In experiments on Mo0.25W0.75S2 (alloy, P63/mmc), the optical gap is 1.9 eV (1 layer, reflectance contrast at room temperature). Within GFN1-xTB (tight binding), W₃MoS₈ (Imm2) (-1.5% [100] uniaxial strain) is found to have a calculated direct gap Eg,dir of 1.685 eV.
Within DFT-PBE, LaPdBiSb (P4/nmm) (with the lattice vectors of LaAgBiSb) is found to have an average nearest-neighbor distance of 3.010 Å and a mean bond length between the Pd site and its 12 nearest neighbours of 3.125 Å.
Co₂AgPd (P2/m) (+0.5% [001] uniaxial strain) was studied in DFT-PBEsol, where its mean atomic volume equals 13 Å³/atom.
Within DFT-PBE, Hf₂S₃O (P2₁) (ε_biax = -0.8% in the (100) plane) is found to have a largest O–ligand distance in the first coordination shell of 2.110 Å and an out-of-plane strain normal to (100) of 0.887 %.
SiGe₇ (P-43m) was studied in DFT-r2SCAN, where its lowest optical phonon frequency at Γ (imaginary shown as negative) equals 82.76 cm-1.
CaMgF₄ (Cmc2₁) was studied in PBE+D3, where its ΔHf equals -3.9 eV atom⁻¹.
Experimentally, In2O3 (Ia-3) has a band gap of 2.9 eV (cubic bixbyite). cubic diindium trioxide was studied in DFT-PBEsol, where its calculated direct gap Eg,dir equals 1.016 eV.
NbMoCN (R3m) (ε_biax = -1% in the (0001) plane) was studied in DFT-PBE, where its electronic DOS in a window of about ±0.2 eV centered on the Fermi energy equals 0.371 states/eV per atom, its mean carrier speed at the Fermi energy equals 5.409 10⁵ m/s, its strain energy equals 3.877 meV atom⁻¹ and its average in-plane stress (σxx + σyy)/2 (tensile > 0) equals -5.584 GPa.
YGa₃ (Pm-3m) was studied in PET-OMat-S (machine-learned potential), where its lowest optical phonon frequency at Γ (imaginary shown as negative) equals 77.73 cm-1.
Within DFT-PBE, TiSiO4 (Cmmm) (+1.5% biaxial strain in the (010) plane) is found to have a CBM effective mass of 0.80 mₑ.
Within DFT (LDA), tetragonal rutile vanadium(IV) oxide is found to have an electronic DOS in a window of about ±0.2 eV centered on the Fermi energy of 0.531 states/eV per atom, a spin polarization P close to the Fermi level of 75.05 % and a highest spin magnetic moment among all atomic sites of 1.084 Bohr magnetons.
Within DFT-PBEsol, Ni₄In (P-6m2) is found to have a ΔHf of 0.3 eV atom⁻¹.
Within PET-OMat-S (machine-learned potential), ZrNiGeSi (Pmn2₁) is found to have a lowest optical phonon frequency at Γ (imaginary shown as negative) of 72.39 cm-1.
Measurements on Rh2S3 (orthorhombic, Pbcn) at ambient pressure find a band gap of 0.8 eV (thermal gap). Within DFT-r2SCAN, dirhodium trisulfide (R-3c) (3 GPa) is found to have a calculated energy gap of 0.6 eV.
Ge5SiN8 (I-4) (+2% biaxial strain in the (001) plane, other dimensions held) was studied in DFT-r2SCAN (remark: doubtful), where its directional harmonic mean hole mass ⟨1/mh*⟩⁻¹ equals 1.499 mₑ and its strain energy equals 12.99 meV atom⁻¹.
Within DFT-PBEsol, TiGe (F-43m) (remark: doubtful: the cell is unstable against strain in DFT) is found to have an elastic stiffness coefficient c11 of 54.76 GPa, an elastic stiffness coefficient c12 of 72.11 GPa and an elastic stiffness coefficient c44 of -17.08 GPa.
Within PBE+D3(BJ), NbWMo₂Se₈ (Pmm2) is found to have a largest Mo–ligand distance in the first coordination shell of 2.535 Å.
Experimentally, unstrained GeTe (R3m) has an optical gap of 0.8 eV (crystalline, approximate absorption edge, probably Burstein-shifted above the true gap). rhombohedral germanium(II) telluride ((0001) biaxial strain, ε∥ = +3%, ε⊥ = 0) was studied in GW (G0W0@PBE), where its calculated energy gap equals 0.7 eV.
TaNbO₅ (Pmc2₁) (-0.75% [010] uniaxial strain) was studied in AM05 (remark: doubtful), where its CBM effective mass equals 0.72 mₑ.
Within DFT-PBE, AlCu (R-3m) (ε_biax = -0.5% in the (10-10) plane) (remark: doubtful) is found to have a mean carrier speed at the Fermi energy of 7.741 10⁵ m/s.
Within r²SCAN+rVV10, zinc-blende tin monocarbide (F-43m) is found to have a ΔE (vs. P63mc phase) of 1.72 meV atom⁻¹.
Within EAM (force field), TaNi₃ (Fm-3m) (remark: without LO-TO splitting) is found to have a highest-frequency Γ mode without LO–TO splitting of 254 cm-1.
InAlAsSb (Pm) was studied in DFT-r2SCAN, where its mean atomic volume equals 29 Å³/atom.
Within DFT-PBE, ZnCr₂Te₄ (Fd-3m) is found to have a density of 6.044 g cm⁻³, an average nearest-neighbor distance of 2.701 Å, a lattice parameter a of 11.43 Å and a mean bond length between the Cr site and its 6 nearest neighbours of 2.742 Å.
Ge3C (P-4m2) (-1.2% biaxial strain in the (110) plane) was studied in MACE-MPA-0 (machine-learned potential), where its strain energy equals 2.141 meV atom⁻¹ and its average in-plane stress (σxx + σyy)/2 (tensile > 0) equals -1.722 GPa.
columbium (Fm-3m) was studied in GFN1-xTB (tight binding) (remark: doubtful: the cell is unstable against strain in DFT), where its elastic stiffness coefficient c11 equals 31.80 GPa, its elastic stiffness coefficient c12 equals 114.9 GPa and its elastic stiffness coefficient c44 equals -32.29 GPa.
Within PET-OMat-S (machine-learned potential), Be₁₂Hf (I4/mmm) is found to have a lowest optical phonon frequency at Γ (imaginary shown as negative) of 230.2 cm-1.
Nb3Mn8Al (P3m1) (-3% biaxial strain in the (0001) plane, other dimensions held) was studied in DFT-PBE, where its average nearest-neighbor distance equals 2.417 Å, its smallest first-neighbour distance of aluminum equals 2.711 Å and its largest Al–ligand distance in the first coordination shell equals 2.833 Å.
Pb₅Si₂C₃ (Cm) was studied in DFT-PBEsol, where its mean distance between the Pb site and its first-shell neighbors equals 2.947 Å.
Within PET-OMAD-S+D3(BJ) (machine-learned potential), tripotassium phosphide (P6₃/mmc) is found to have an elastic stiffness coefficient c44 of 6.40 GPa, a VRH Poisson's ratio of 0.272, an aggregate compressional wave velocity VP of 3.898 km/s, a polycrystalline shear wave velocity of 2.183 km/s and a θD from elastic constants of 229.0 K.
Within SevenNet-l3i5 (machine-learned potential), Ba₂NbSnO₆ (P4/mmm) is found to have a Hill-averaged shear modulus GH of 78.66 GPa, a Young's modulus (Voigt–Reuss–Hill average) of 197.2 GPa, an elastic stiffness coefficient c11 of 260.6 GPa, an elastic stiffness coefficient c12 of 62.98 GPa, an elastic stiffness coefficient c13 of 77.74 GPa and an elastic stiffness coefficient c33 of 242.5 GPa.
Within DFT-PBEsol, Sr3Al2Sn2 (Immm) (+4.5% biaxial strain in the (001) plane, other dimensions held) is found to have an average nearest-neighbor distance of 3.034 Å, a smallest first-neighbour distance of tin of 2.782 Å and a largest Sn–ligand distance in the first coordination shell of 2.782 Å.